Computed values

Task: estimate the r²SCAN+U result for NaLiV2O4 in Cm.
Answer: V/N 10.1 A^3/atom

Task: estimate the r²SCAN result for cesium telluride (Cs₂Te) in Pbcm.
Answer: magnetic moment 0.00 μB/atom

Task: estimate the G0W0 with spin-orbit coupling result for Ir₃TeBr₇ in P3m1.
Answer: calculated band-gap energy 2.22 eV

Task: estimate the r²SCAN result for V₂ThBaO₈ in I-4m2.
Answer: magnetic moment 0.00 μB/atom

Q: What does r²SCAN give for Heusler InCu₂Gd?
A: The largest atom-resolved magnetic moment is 7.08 μ_B, the magnetization is 0.00 T, the absolute value of the spin polarization at E_F is 0.0 % and the min(E_non-FM) − E_FM is -15 meV per magnetic atom.

Q: What does r²SCAN give for Ta₂O₃I₄ in I4₁?
A: The V/N is 31.2 A^3/atom.

Q: What does r²SCAN give for MnCuF₄ in P2₁/c?
A: The crystal density is 4.42 g/cm^3, the E_compound − E_competing phases is -16 meV/atom and the crystal binding energy relative to isolated atoms is 4.15 eV per atom.

Q: What does DD-r²SCANH give for lithium sodium sulfate (NaLiSO₄) in I-4?
A: The difference between the lowest direct and fundamental band gaps (E_dir − E_g) in DD-r2SCANH is 0.27 eV.

Task: estimate the HSE06 result for CuSrO₂I in Cmcm.
Answer: heat of formation -1.46 eV per atom

Q: What does r²SCAN+U give for Ba2YNiO6 in Fm-3m?
A: The heat of formation is -2.44 eV per atom.

Q: What does r²SCAN+U give for VLiSi₂O₆ in Pbcn?
A: The V/N is 10.4 A^3/atom.
Experiment gives VLiSi2O6 (C2/c) a volume of 10.33 Å³/atom (293 K, diffraction).

Q: What does PBE give for KBF4 in I-4?
A: The heat of formation is -2.99 eV per atom.
In the lab, KBF4 (Pnma) shows a formation enthalpy of -1881.5 kJ/mol (298 K).

Task: estimate the HSE06 result for α-gallium germanium telluride.
Answer: calculated lowest direct bandgap 0.87 eV

Task: estimate the PBE result for ordered Zr₀.₅Ti₀.₅Co in Fm-3m.
Answer: magnetic moment 0.45 μB/atom

Q: What does r²SCAN+U give for RuNi₃Li₂O₈ in Pm?
A: The largest atom-resolved magnetic moment is 1.40 μ_B, the magnetization is 0.00 T, the absolute value of the spin polarization at E_F is 0.0 % and the min(E_non-FM) − E_FM is -24 meV per magnetic atom.

Q: What does HSE06 give for Li3SCl in R3m?
A: The calculated band-gap energy is 3.96 eV.